Ga₃B₃As₄Sb₂ (P3m1, #156) by DFT (LDA) (remark: doubtful: it includes the strain energy of another functional's geometry) => E_form 0.1 eV/atom
Ti₂WB₂ (P4/mbm, #127) by DFT-PBEsol => E_form -0.7 eV/atom
Sr3Sc2HfO9 (P-3m1) by MACE-MPA-0 (machine-learned potential) => E_form -3.1 eV/atom
Y3PdZn2Al3 (P-62m) by DFT-PBEsol => E_form -0.6 eV/atom
V₄WC₄N (R3̄m, #166) by optB86b-vdW => E_form -0.5 eV/atom
TiMoIr2Co4 (Cmmm) by BEEF-vdW (remark: doubtful: it includes the strain energy of another functional's geometry) => E_form -0.2 eV/atom
SbBSe (R3̄m, #166) by DFT-r2SCAN (remark: doubtful: it includes the strain energy of another functional's geometry) => E_form 0.5 eV/atom
SrSiVBiO₈ (P3, #143) by DFT-r2SCAN => E_form -2.1 eV/atom
Sc₂OsNi (P4/mmm, #123) by OFR2 => E_form -0.5 eV/atom
W₆CoPtNi₄ (Amm2, #38) by PET-OMat-S (machine-learned potential) => E_form 0.0 eV/atom
Au₂SnSb (P4/mmm, #123) by optB88-vdW => E_form 0.0 eV/atom
Au₃Ag (Pmm2, #25) by DFT-PBEsol => E_form 0.0 eV/atom
ZnHg₄STe₄ (Imm2, #44) by PBEsol+D3(BJ) (remark: doubtful: it includes the strain energy of another functional's geometry) => E_form -0.1 eV/atom
Mg₄In₄Sn (Cm, #8) by DFT-PBEsol => E_form -0.1 eV/atom
Nb2RuAg3 (P63/mmc) by DFT-r2SCAN => E_form 0.5 eV/atom
Sr₂IrZn (P2₁/m, #11) by PET-OMat-S (machine-learned potential) => E_form -0.3 eV/atom
K2OsRuF12 (C2) by SevenNet-0 (machine-learned potential) => E_form -2.1 eV/atom
Pb₂ZnMoO₆ (I4/m, #87) by DFT-PBEsol => E_form -1.6 eV/atom
Au₃Ge (Pm3̄m, #221) by rMS-RPBEl => E_form 0.1 eV/atom
In₅BP₆ (C2/m, #12) by TM => E_form 0.2 eV/atom
BaCaMg4P4 (Cmmm) by DFT-PBEsol => E_form -0.8 eV/atom
CoPtV₂Si₄ (Pm, #6) by DFT-r2SCAN (remark: doubtful: it relaxed to a cell whose proportions differ from the given one's by over 8%) => E_form -0.4 eV/atom
La₃Cu (Cmcm, #63) by PET-OMat-S (machine-learned potential) => E_form -0.1 eV/atom
BaSrHgSi (F4̄3m, #216) by RPA@r²SCAN => E_form -0.5 eV/atom
In₅GaP₄Sb₂ (Pmm2, #25) by DFT-r2SCAN => E_form -0.3 eV/atom
PtNi2 (P-3m1) by DFT-PBEsol => E_form 0.0 eV/atom
Cu₂HgGeSe₂Te₂ (Amm2, #38) by PET-MAD-S 1.6 (machine-learned potential) => E_form -0.2 eV/atom
RuCu₂ (Cmcm, #63) by AM05 => E_form 0.3 eV/atom
Ti2Ni (I4/mcm) by DFT-r2SCAN => E_form -0.3 eV/atom; vs lab value: Ti2Ni (Fd-3m): formation enthalpy -75.9 kJ/mol, or -0.2622 eV/atom (solution calorimetry in liquid Al)
MgCdGe₂O₄ (Pmm2, #25) by r²SCAN+rVV10 (remark: doubtful: it includes the strain energy of another functional's geometry) => E_form -1.5 eV/atom
Bi₃S₄ (R3̄m, #166) by DFT (LDA) => E_form -0.3 eV/atom
BaHfSe₃ (P6₃/mmc, #194) by DFT-PBEsol => E_form -1.6 eV/atom